We ran r²SCAN0 on SmNaP$_{2}$S$_{6}$ (P2$_{1}$/c, monoclinic) and found that its atomic volume is 22.2 Å^3/atom. In experiments on it, the volume is 21.80 Å³/atom (diffraction).
We ran BLYP on GaDy$_{4}$SbS$_{9}$ (Aea2, orthorhombic) (remark: 4f levels left out) and found that its computed smallest direct gap is 2.20 eV. As measured, it has a band gap of 2.58 eV (orthorhombic).